Simulation summary

indium(I) bromide, nanosheet by GGA-PBE => theoretical bandgap 2.4 eV
Al2CS (R3m), -1% biaxial strain in the (0001) plane by HSE06@PBE => theoretical bandgap 1.7 eV
Sr3CuFe2O6 (P4/mmm) by vdW-DF2 => theoretical bandgap 0.0 eV
vacancy-ordered double perovskite cesium platinum iodide, (001) plane strained biaxially by +2.4%, remaining dimensions unchanged by GLLB-SC => theoretical bandgap 1.3 eV; vs expt.: unstrained Cs2PtI6 (Fm-3m): optical gap 1.3 eV (powder, UV-vis-NIR with integrating sphere)
ordered Sn0.5Ge0.5Bi2Te4, nanosheet, εyy = +3%, other strain components zero, y in-plane and ⊥ shortest lattice vector by HSE06@PBE => theoretical bandgap 0.8 eV
Al2AsPO8 (I-4, tetragonal), +2.4% isotropic strain within the (001) plane by r²SCAN => theoretical bandgap 5.3 eV
strontium aluminum tantalate (P4/mmm, tetragonal), under uniaxial strain of +1% in the [100] direction by HSE06@PBE => theoretical bandgap 3.0 eV
ordered Sn0.5Ge0.5S0.25Se1.75 (Cm, monoclinic), under uniaxial strain of +3% in the [001] direction by PBE+D3(BJ) => theoretical bandgap 0.0 eV
calcite-type gallium borate, +2% isotropic strain within the (10-10) plane by mBJ => theoretical bandgap 5.9 eV
As2GaN3 (P3m1) by BLYP => theoretical bandgap 0.2 eV
layered lithium chromium oxide (R-3m, rhombohedral) by r²SCAN (remark: not the ground state) => theoretical bandgap 2.2 eV
ordered Ge1.5Si1.5N4 (P-6, hexagonal), under uniaxial strain of +1% in the [0001] direction by PBE+D3(BJ) => theoretical bandgap 3.3 eV
Li2CdSiO4 (C2/m, monoclinic), +1.2% isotropic strain within the (001) plane by HSE06@PBE => theoretical bandgap 4.0 eV
InGaAlN3 (Imm2, orthorhombic), +3.6% isotropic strain within the (001) plane by GGA-PBEsol => theoretical bandgap 1.1 eV
Ce2ZrS6 (P-3m1, trigonal) by GGA-PBEsol (remark: doubtful: the gap is so narrow that the bands may be crossed or inverted) => theoretical bandgap 0.1 eV
ordered Sc0.8Al0.2N (Immm, orthorhombic) by HSE03 => theoretical bandgap 1.1 eV